Calculated properties

Crystal  Symmetry  Case  experimental value  Theory  Calculated smallest direct gap [eV]
potassium gallium selenide (KGaSe₂)  I-42d, tetragonal  +0.8% biaxial strain in the (001) plane  -  HSE06@PBE  2.541
BaSrHf2O6  P4/mmm  -1% uniaxial strain along [010]  -  DFT (r2SCAN)  4.361
rubidium copper telluride (RbCuTe)  P4/nmm, tetragonal  -  -  GW (G₀W₀@PBE)  0.691
orthorhombic MgSiN2  Pna21  +3% uniaxial strain along [100], other dimensions held  MgSiN2 (Pna21): smallest direct gap = 6.35 eV (film, optical transmittance)  HSE06@PBE  5.643